Computed values

K3GaS3 (No. 12) / r²SCAN+rVV10 / electron effective mass 0.37 m_e
BaAgZn2 (R3m) / r2SCAN meta-GGA / unscreened plasma energy of free electrons 5.04 eV / least unscreened plasma energy over polarisations 2.63 eV / lowest plasmon 8.00 eV / plasmonic quality −ε1/ε2 at 633 nm 1.3 / sunlight absorbed by an opaque piece 35 % / daylight through a 10 nm film 51 %
La4TiN5 (No. 79) / r2SCAN meta-GGA / plasma frequency 2.63 eV / rms Fermi velocity 4.49 ×10⁵ m/s / resistivity times mean free path 32.6 ×10⁻¹⁶ Ω m² / lowest plasma frequency 2.42 eV / highest plasma frequency 3.02 eV / resistivity times mean free path along best axis 24.4 ×10⁻¹⁶ Ω m²
LuB12 (Fm-3m) / r2SCAN meta-GGA / plasma frequency 5.42 eV / rms Fermi velocity 10.9 ×10⁵ m/s / resistivity times mean free path 18.3 ×10⁻¹⁶ Ω m² [experimental value: plasma energy 4.9 eV (at 20 K, by infrared reflectivity and ellipsometry, on a single crystal)]
Co2IrO6 (No. 136) / r²SCAN+U / mean Bader basin volume (Co) 7.0 Å³ / mean Bader basin volume (Ir) 10.6 Å³ / mean Bader basin volume (O) 9.9 Å³
Zr2Cr3Si (No. 63) / r2SCAN meta-GGA / field gradient Vzz (Zr) -2.75 ×10²¹ V/m² / field gradient's asymmetry (Zr) 0.49 / quadrupole coupling size (Zr) 11.7 MHz / highest NQR line (Zr) 3.36 MHz / field gradient Vzz (Si) 2.26 ×10²¹ V/m² / field gradient's asymmetry (Si) 0.74
C7H13NO8 (P21) / r²SCAN+rVV10 / formation energy -0.71 eV/atom
Tl3Ac2SbTe6 (No. 12) / r²SCAN+rVV10 / mean Bader basin volume (Tl) 33.1 Å³ / mean Bader basin volume (Ac) 27.7 Å³ / mean Bader basin volume (Sb) 26.1 Å³ / mean Bader basin volume (Te) 45.2 Å³
TiTaN (No. 62) / r2SCAN meta-GGA / permittivity at 633 nm (ε1) 0.65 / permittivity at 633 nm (ε2) 21
Ce2Rh2Ga (No. 15) / r2SCAN meta-GGA / magnetisation 0.19 T / spin polarisation at Fermi level 47 %
Sr3CoON2 (No. 123) / r²SCAN shifted to the HSE06 gap / refractive index at 589 nm (across c) 2.36 / refractive index at 589 nm (along c) 2.54
C6H6AgN3O4 (P21/c) / r²SCAN+rVV10 / electrons per atom (filled shells, N 2p) 3.4 / band centre from the valence band top (filled shells, N 2p) -5.70 eV / electrons per atom (filled shells, H 1s) 0.6 / band centre from the valence band top (filled shells, H 1s) -6.66 eV
InCrO3 (Pnma) / r²SCAN+U / gap slope with pressure 16.0 meV/GPa / calculated gap slope with log volume -3.35 eV / calculated least direct gap slope with log volume -1.52 eV / log moment slope with log volume 0.21 / hydrostatic bulk modulus 210 GPa
V2Fe3 (No. 139) / r2SCAN meta-GGA / reflectance (450 nm) 52 % / reflectance (550 nm) 49 % / reflectance (633 nm) 50 % / reflectance (650 nm) 51 %
TmWC2 (Pnma) / r2SCAN meta-GGA / permittivity at 633 nm (ε1) 6.9 / permittivity at 633 nm (ε2) 19
CdScInCl6 (P312) / r²SCAN+rVV10 / volume 28.5 Å³/atom
Fe10GaB3 (Fm-3m) / r2SCAN meta-GGA / field gradient Vzz (Ga) 0.00 ×10²¹ V/m² / field gradient Vzz (B) 0.30 ×10²¹ V/m² / field gradient's asymmetry (B) 0.00 / quadrupole coupling size (B) 0.297 MHz / highest NQR line (B) 0.149 MHz
CoPd4Cu (P4/mmm) / r2SCAN meta-GGA / nearest neighbours (Co–Pd) 2.61 Å / nearest neighbours (Pd–Cu) 2.62 Å
YIr2Si (No. 141) / r2SCAN meta-GGA / absorption of a small sphere in water (400 to 700 nm) 13 μm²/μm³ / absorption of a small sphere in water (700 to 1350 nm) 3.7 μm²/μm³
Sr3LaMn2W2O12 (P1) / r²SCAN+U / magnetic moment 0.00 μB/atom
C7H14O2Cl2 (No. 1) / r²SCAN with spin–orbit coupling / valence spin splitting 5 meV / conduction spin splitting 0.00 meV
Zr4TiAg (P4/mmm) / r2SCAN meta-GGA / electrons per atom (filled shells, Zr 4d) 3.1 / band centre from the Fermi level (filled shells, Zr 4d) -1.32 eV / electrons per atom (filled shells, Ti 3d) 2.9 / band centre from the Fermi level (filled shells, Ti 3d) -0.96 eV / electrons per atom (filled shells, Ag 4d) 9.7 / band centre from the Fermi level (filled shells, Ag 4d) -5.33 eV
Rb2NiPu3O12 (No. 166) / r²SCAN shifted to the HSE06 gap / refractive index at long wavelengths 2.27 / electronic permittivity 5.15 / refractive index at 589 nm 2.56 / birefringence at long wavelengths 0.065 / birefringence at 589 nm 0.339 / onset of direct absorption at 1 per μm 2.19 eV
Li2PbNpBr8 (No. 2) / r²SCAN+U / sizes of spin moments (with spin-orbit coupling, Np) 2.84 μB / net spin moment (with spin-orbit coupling) 2.88 μB per formula unit